According to a switching path (energies and Berry phases in r2SCAN+rVV10), PbHg2I6 (P1) has an intrinsic coercive field of 3.7 MV/cm.
At the r²SCAN level, IrSb2 (P21/c) shows a ρ of 10.72 g/cm³, an E$_{hull}$ (compound itself excluded from the hull) of 25 meV per atom and a crystal binding energy relative to isolated atoms of 4.48 eV per atom. Experiment gives it a density of 10.98 g/cm³ (300 K).
At the r2SCAN+rVV10 level, Ag2PdI4 (Cmce) shows a m*$_{DOS}$,e of 4.21 m_e, a m*$_e$ along the lightest axis of 1.19 m_e, an electron effective mass in the heaviest direction of 1.88 m_e, a vertical energy gap from the conduction band edge to the next band up of 0.12 eV, a hole density-of-states effective mass of 0.77 m_e and a hole effective mass in the lightest direction of 0.33 m_e.
According to r²SCAN, Ca$_2$NbO$_3$N (Pca2$_1$) has a calculated bandgap energy of 2.42 eV.
According to r2SCAN+D3, BaN$_2$ (P4$_2$/mnm) has a formation energy from the elements of -0.65 eV per atom. Measurements on BaN2 (C2/c) find a formation enthalpy of -172 kJ/mol.
At the harmonic phonons (r2SCAN+U, with PBEsol+U's Born charges) level, Li$_6$CuCo$_2$O$_6$F$_3$ (P$\bar{3}$1m) shows a r2SCAN+U frequency of the lowest zone-center optical mode (imaginary reported as negative) of 144 cm⁻¹, a r2SCAN+U wavenumber of the highest optical mode at Γ excluding the non-analytical term of 654 cm⁻¹, a lowest phonon frequency at cell-doubling wave vectors (r2SCAN+U, negative if imaginary) of 66 cm⁻¹, an imaginary soft-mode frequency from r2SCAN with a Hubbard U correction (most negative value, 0 if none) of 0 cm⁻¹, an upper limit of the r²SCAN+U phonon spectrum of 674 cm⁻¹ and an average phonon frequency (r2SCAN+U) of 384 cm⁻¹.
At the r²SCAN level, CaTi$_2$N$_3$ (Immm) shows a room-temperature resistivity of 48.4 micro-ohm cm.
According to r²SCAN, PbBr$_2$ (Pnnm) has a m$_h$* along the heaviest direction of 1.38 m_e, a VB1–VB2 splitting at the VBM of 0.88 eV, a minimum energy separation to the next conduction band for states near the CBM of 0.00 eV, a closest approach in energy of the top valence band to the next lower band around the VBM of 0.51 eV, a larger of the average electron and hole effective masses in r2SCAN of 1.03 m_e and a ⟨m*⟩(heavier carrier)/⟨m*⟩(lighter carrier) in r2SCAN of 2.21.
According to r²SCAN, Mn2TlAsSe (I4mm) has an effective mass of electrons of 1.71 m_e.
At the PBE level, La$_2$Rh$_3$Cd (P$\bar{3}$m1) shows a ρ of 9.26 g/cm³, an E$_{hull}$ (compound itself excluded from the hull) of 120 meV per atom, a crystal binding energy relative to isolated atoms of 4.92 eV per atom and a DOS at the Fermi level of 0.42 per eV per atom.
According to r²SCAN, ZrPdCuBi (F$\bar{4}$3m) has a calculated bandgap energy of 0.00 eV.
According to PBEsol, with HSE06's band energies, BeNH (P4/nmm) (carriers: electrons) has a share of electron resistivity from LA and TA phonon scattering (nearest 5%) of 60 % and an n-type density-of-states effective mass from HSE06 bands of 0.55 m_e.
At the HSE06 level, theta-Al$_2$O$_3$ shows a mean atomic volume of 9.3 A^3/atom. Measurements on it find a volume of 9.37 Å³/atom (diffraction).
According to r²SCAN, half-Heusler MgCuSb (F-43m) has a room-temperature resistivity of 25.9 micro-ohm cm.
According to r²SCAN, Ba$_2$PdGe$_3$ (P6/mmm) has a hyperbolic bandwidth of 0.00 eV, a chroma C* of 3, a lightness index L* of 69, a redness (a*) of 3, a CIELAB b* of -1 and a plasma energy (minimum over polarisation directions) of 2.08 eV.
At the r2SCAN, static, by perturbation theory level, Li$_2$SiO$_3$ (Cmc2$_1$) shows a static powder SHG coefficient of 0.29 pm/V and a maximum static nonlinear optical coefficient d over all directions for parallel polarisations of 0.67 pm/V.
According to r²SCAN, LaRuSi (P4/nmm) has a formation energy from the elements of -0.85 eV per atom.
At the r2SCAN+rVV10 level, NaCu$_2$Se$_2$ (C2/m) shows a mean atomic volume of 20.8 A^3/atom.
At the r2SCAN with spin-orbit coupling level, CsBi(SO4)2 (P-3) shows a r2SCAN spin splitting at the valence band maximum of 0.000 meV, a r2SCAN-calculated Rashba SOC parameter α of the VB edge of 0.00 eV Å, a spin splitting at the bottom of the conduction band with the r2SCAN meta-GGA of 0.000 meV, a r²SCAN conduction-band-edge Rashba constant of 0.00 eV Å and a valley splitting at the valence band maximum (r2SCAN) of 0.000 meV.
At the r²SCAN level, B4P4N4Se3 (C2/m) shows a mean atomic volume of 21.2 A^3/atom.
At the Boltzmann equation in PET-MAD, on a structure that the potential relaxed and DFT didn't level, HfTiO4 (P2/c) (temperature: 300) shows a relative weight of the Wigner coherence term in κ$_{lat}$ at 300 K (BTE with an ML interatomic potential) of 12 %, a four-phonon scattering fraction for heat-carrying phonons at 300 K (BTE, MLIP) of 4 % and a mean free path above which phonons carry half of the heat at 300 K (Boltzmann transport, machine-learned potential) of 7.3 nm.
At the r2SCAN+D4 level, HfAsNBr2 (P21/m) (remark: without LO-TO splitting) shows a top zone-centre optical mode of 672 cm⁻¹.
According to isotropic Eliashberg theory in PBEsol, La$_3$Th$_2$ (R$\bar{3}$m) has a superconducting transition temperature from isotropic Eliashberg theory of 8.6 K.
According to r²SCAN, K$_2$ThC$_6$Sb$_2$ (P$\bar{3}$m1) has a ρ of 4.54 g/cm³, an E$_{hull}$ (compound itself excluded from the hull) of 41 meV per atom, a crystal binding energy relative to isolated atoms of 5.64 eV per atom and a DOS at the Fermi level of 0.35 per eV per atom.